Simulation summary

According to DD-RSH-CAM, AgAl3As2Te2 (P-4m2) (-1.6% biaxial strain in the (100) plane) has a computed smallest direct gap of 1.624 eV.

According to PBE0, half-Heusler IrZrAs has a computed smallest direct gap of 1.753 eV.

According to DSH, MgSr₂H₆ (P-3m1) has a computed smallest direct gap of 4.853 eV.

At the r2SCAN0 level, ordered In₀.₅Ga₀.₅N (I-42d) (+1% (001) biaxial strain) shows a computed smallest direct gap of 2.281 eV. When In0.5Ga0.5N (alloy, wurtzite, P63mc) is measured, the band gap is 1.75 eV (film, 295 K, optical absorption).